First-principles data

At the PET-OMat-S (machine-learned potential) level, rutile TiO2 (P42/mnm) (+2.4% biaxial strain in the (001) plane) shows a volume of 11 Å³/atom. In experiments on unstrained TiO2 (P42/mnm), the volume is 10.39 Å³/atom (300 K, diffraction).

At the DFT (LDA) level, hexagonal ordered Ge₀.₅Si₀.₅C (P-6m2) (+1.5% (0001) biaxial strain, out-of-plane dimension fixed) shows a calculated smallest direct gap of 1.444 eV.